molybdenum antimonide (Mo₃Sb₇) (Im3̄m) (uniaxial strain ∥ [001]: -2%) was studied in r2SCAN, where its density equals 8.569 g/cm³, its mean distance to the nearest neighbour equals 2.804 Å, its shortest distance from Mo to its first shell of neighbours equals 2.791 Å, its longest distance from Mo to its first shell of neighbours equals 3.070 Å and its mean transverse strain equals 0.647 %.

Within MACE-MPA-0 (machine-learned potential), Hg3Zn4Te7 (R3m) is found to have a volume of 32.8 Å³/atom.

Within HSE06, Cs2NaNF6 (Fm-3m) (at 3 GPa) is found to have a volume of 15.0 Å³/atom.

Ni₄Co₅WMo₂ (Pmm2) was studied in PBEsol, where its volume equals 11.3 Å³/atom.

Within PET-OMAD-S (machine-learned potential), Pt₃W₂ (I4/mmm) is found to have a lowest optical phonon at the zone centre (negative if imaginary) of 63.76 cm⁻¹.

Al₄IrRh₃ (P4/mmm) was studied in HISS+SOC, where its volume equals 13.0 Å³/atom.

Cu₂ErMg (Fm3̄m) was studied in r2SCAN (remark: not the ground state), where its lowest optical phonon at the zone centre (negative if imaginary) equals 87.00 cm⁻¹.

Within PBEsol, NaRhS2 (R3m) is found to have an elastic Debye temperature of 323.1 K.

ZrKS₂ (R3̄m) was studied in PBEsol+SOC, where its density of states within about 0.2 eV of the Fermi level equals 0.460 states/eV per atom and its mean Fermi velocity equals 4.614 10⁵ m/s.

BiPbSe₂F (P4/nmm) was studied in SCAN+rVV10, where its median energy of the optical transitions equals 1.983 eV.

Within HSE06, monoclinic indium tantalate is found to have a volume of 12.1 Å³/atom. As measured, InTaO4 (P2/c) has a volume of 11.98 Å³/atom (diffraction).

Within BEEF-vdW, MnZn2 (Pmn21) is found to have a density of states within about 0.4 eV of the Fermi level of 0.638 states/eV per atom and a largest spin moment on one atom of 2.994 μB.

Within BEEF-vdW, AgP₂VS₆ (P2/c) is found to have a computed band gap of 0.00 eV.

Within RPA@PBEsol, FeMnNbZr (F4̄3m) (remark: doubtful: it includes the strain energy of another functional's geometry) is found to have an energy of formation of -0.11 eV/atom.

Al₄Ni₂CoFeIr₄Zr₄ (I4̄2m) (under biaxial strain of +4.5% in the (001) plane) was studied in PBEsol, where its density of states within about 0.4 eV of the Fermi level equals 0.560 states/eV per atom, its spin polarisation near the Fermi level equals 7.06 %, its energy relative to the unstrained cell equals 31.14 meV/atom and its mean in-plane stress, positive in tension equals 8.661 GPa.

FeBaS₂O₈ (P3̄m1) (ε = +1.5% along [0001], all other strain components zero) was studied in PET-OMat-S (machine-learned potential), where its energy relative to the unstrained cell equals 0.732 meV/atom and its uniaxial stress, positive in tension equals 1.043 GPa.

BaCd2 (Cmmm) (on the lattice of BaAg2) was studied in PET-OMAD-S (machine-learned potential), where its bulk modulus equals 35 GPa.

RuRh2Al3 (P4/mmm) was studied in r2SCAN, where its energy of formation equals -1.06 eV/atom.

Pt₄Zr₂HfGe₂Si₂ (Immm) was studied in SOGGA, where its energy of formation equals -1.00 eV/atom.

ilmenite CdSnO3 (R-3) (+2.4% uniaxial strain along [1-100]) was studied in HSE06, where its mean electron mass equals 0.22 m_e.

Within PBEsol, TaHf₂Si₂Ge (Cmmm) is found to have a density of states within about 0.2 eV of the Fermi level of 0.460 states/eV per atom.

Al7PAs4Sb2 (R3m) was studied in BEEF-vdW, where its elastic constant C13 equals 30.34 GPa, its elastic constant C33 equals 128.3 GPa, its elastic constant C44 equals 31.69 GPa, its Poisson's ratio (Hill average) equals 0.251, its Vickers hardness (empirical estimate) equals 5.545 GPa and its longitudinal speed of sound in a polycrystal equals 5.538 km/s.

HfSn₂Se₅S (Cm) was studied in r2SCAN+D3(BJ), where its mean electron mass equals 0.84 m_e.

HfCdSi₂O₇ (C2) was studied in MACE-MPA-0 (machine-learned potential), where its shear modulus (Hill average) equals 55.55 GPa, its Young's modulus (Hill average) equals 147.6 GPa, its Poisson's ratio (Hill average) equals 0.328, its longitudinal speed of sound in a polycrystal equals 6.288 km/s, its transverse speed of sound in a polycrystal equals 3.179 km/s and its elastic Debye temperature equals 455.9 K.